First-principles data

Formula, Space group, Case, Method, Remark, Result, expt.
Mg1 O2 Zn1, "R-3m, no. 166", "under uniaxial strain of +1% in the [11-20] direction, other dimensions fixed", MACE-MPA-0 (machine-learned potential), -, "strain energy 0.884 meV atom⁻¹; uniaxial stress (+ tensile, − compressive) 2.824 GPa", -
Mo1 Nb1, "Cmmm, no. 65", -, r2SCAN meta-GGA, -, cell volume per atom 16.7 Å³ per atom, -
wurtzite MgTe, P63mc, at 3 GPa, DFT-LDA, -, cell volume per atom 30.9 Å³ per atom, MgTe (P63mc) at ambient pressure: volume = 33.00 Å³/atom (diffraction)
Cl2 Li5 N1, "R-3m, no. 166", -, PET-MAD-S 1.6 (machine-learned potential), -, cell volume per atom 13.6 Å³ per atom, -
C4 Pd1 Pt1 Rb4, "P-3m1, no. 164", ε_biax = -1.5% in the (0001) plane, PBE0@PBE, -, "calculated direct gap Eg,dir 3.100 eV", -
Al4 As3 P1, "Amm2, no. 38", -, DFT (PBEsol), -, ρ 3.398 g cm⁻³; average nearest-neighbor distance 2.416 Å; lattice parameter a 3.978 Å; lattice constant b 7.952 Å; c-axis length 11.24 Å; average of the 4 shortest interatomic distances from the Al site 2.435 Å, -
Al2 Cu2 Se3 Te1, "C2, no. 5", +1.6% strain applied along the [100] axis, DFT (PBE), -, "calculated direct gap Eg,dir 0.782 eV", -
Cu1 Ir1 Ti2, "P2_1/m, no. 11", -, AM05, -, density of states within about 0.2 eV of the Fermi energy 0.891 states/eV per atom, -
Al1 N2 Sc1, "C2/m, no. 12", ε_biax = -0.8% in the (010) plane, DFT (PBEsol), -, static relative permittivity 37.3, -
Hf1 S6 Zr2, -, "freestanding sheet, uniaxial strain εyy = +3%, y in-plane and ⊥ shortest lattice vector", DFT-LDA, -, electron affinity 5.50 eV, -
Mg2GeSiO6, R3, +2% biaxial strain in the (0001) plane, DFT (PBEsol), -, strain along the (0001) plane normal -0.983 %, -
Al6 N5 P1, "Cm, no. 8", -, LAK, -, calculated band gap Eg 1.58 eV, -
pre-perovskite PbTiO3, -, -1% strain applied along the [110] axis, optB88-vdW, -, CBM effective mass 1.05 m_e, -
rock salt PbSe, "Fm-3m, no. 225", -, DFT (PBEsol), -, cell volume per atom 28.3 Å³ per atom, "volume = 28.67 Å³/atom (298 K, diffraction)"
In2AgZn, Fm-3m, -, PET-OMAD-S (machine-learned potential), -, minimum optical phonon frequency ω_min at the Γ point (imaginary modes negative) 65.27 cm^-1, -
Ba3 Ir1 Mn2 O9, "R3m, no. 160", ε_biax = -3% in the (0001) plane, RPBE, doubtful, density of states within about 0.4 eV of the Fermi energy 0.309 states/eV per atom; spin polarization near the Fermi level -35.31 %, -
RbBr, Pm-3m, +2.25% shear strain between [001] and [110], DFT-LDA, -, minimum optical phonon frequency ω_min at the Γ point (imaginary modes negative) 83.00 cm^-1; ⟨ε∞⟩ 3.172; orientationally averaged refractive index in the long-wavelength limit 1.781, unstrained RbBr (Fm-3m): refractive index = 1.532 (at 2000 nm); unstrained RbBr (phase not stated): electronic permittivity = 2.34 (squared refractive index extrapolated from visible to infinite wavelength)
Cd2 Mg1 O4 Sn1, "P4mm, no. 99", 10 GPa, HSE03, -, calculated band gap Eg 1.25 eV, -
S2 Se2 Ti1 Zr1, "P3m1, no. 156", ε_biax = -1% in the (0001) plane, optB88-vdW, -, cell volume per atom 22.3 Å³ per atom, -
La1 O4 Ta1, "P2/c, no. 13", +1% strain applied along the [001] axis, r2SCAN meta-GGA, -, minimum optical phonon frequency ω_min at the Γ point (imaginary modes negative) 100.8 cm^-1, -
Pb4 S1 Se1 Te2, "P4/mmm, no. 123", sheared by +1.5% between the [001] and [110] axes, PET-OMAD-S (machine-learned potential), -, strain energy 0.204 meV atom⁻¹; shearing stress 0.142 GPa, -
Au1 Co1 In2, "Cmmm, no. 65", -, PET-OMat-S (machine-learned potential), -, modulus of rigidity (Hill average) 30.81 GPa; Hill Young's modulus EH 82.59 GPa; VRH Poisson's ratio 0.341; longitudinal wave speed cL in a polycrystal 3.594 km s⁻¹; polycrystalline transverse sound velocity 1.767 km s⁻¹; θD^el 216.1 K, -
Nb2 O10 P1 Ta1, "Pm, no. 6", -, HSE06 hybrid DFT, -, calculated band gap Eg 2.89 eV, -
Bi2 Cu1 La1 Se5, "P3m1, no. 156", -, HSEsol, -, "calculated direct gap Eg,dir 0.594 eV", -
Hf1 Nb2 Si8 Ti1, "Imm2, no. 44", -, MACE-MPA-0 (machine-learned potential), -, cell volume per atom 15.1 Å³ per atom, -
C1 Ge1 Si2, "P3m1, no. 156", -, SCAN, -, formation energy from the elements 0.34 eV/atom, -
Fe2 Mn1 Ni5 Pt4, "P4mm, no. 99", -3% strain applied along the [001] axis, PET-OMat-S (machine-learned potential), -, cell volume per atom 12.7 Å³ per atom, -
Na1 Sb1 Sn1, "P6_3mc, no. 186", -, PET-MAD-S 1.6 (machine-learned potential), -, cell volume per atom 31.3 Å³ per atom, -
Cr1 Nb2 O7, "Cm, no. 8", -, PBE+U, -, highest spin magnetic moment among all atomic sites 2.770 Bohr magnetons, -
Nb1 Se4 Sn1, "P-3m1, no. 164", -, DFT-LDA, doubtful: it includes the strain energy of another functional's geometry, formation energy from the elements -0.55 eV/atom, -
CaCl2, -, "sheet, +3% uniaxial strain in its plane, at right angles to a shortest lattice vector, other dimensions held", DFT (PBEsol), -, valence band maximum below the vacuum level 8.09 eV, -
Cu1 P1 Te2, "P-4m2, no. 115", -, DFT (PBEsol), -, formation energy from the elements 0.14 eV/atom, -